DFT results

- Lu3Pb2ScTe2 (P4/mmm): r2SCAN cell volume per atom 27.9 A^3/atom
- LiPdCu4 (P4/mmm): r2SCAN cell volume per atom 12.1 A^3/atom
- NiSbV (P6_3/mmc), spin-restricted: r2SCAN cell volume per atom 14.6 A^3/atom
- KNbO5Si (P4_1): r2SCAN cell volume per atom 15.0 A^3/atom
- hexagonal AsRuZr: r2SCAN cell volume per atom 16.4 A^3/atom
- H5HfLiMg (P3m1): r2SCAN cell volume per atom 9.3 A^3/atom
- Cu3NaSe2 (C2/m): r2SCAN cell volume per atom 18.2 A^3/atom
- rhombohedral B2Mo: PBEsol cell volume per atom 9.0 A^3/atom; vs measured: B2Mo (P6/mmm): volume = 8.36 Å³/atom (diffraction)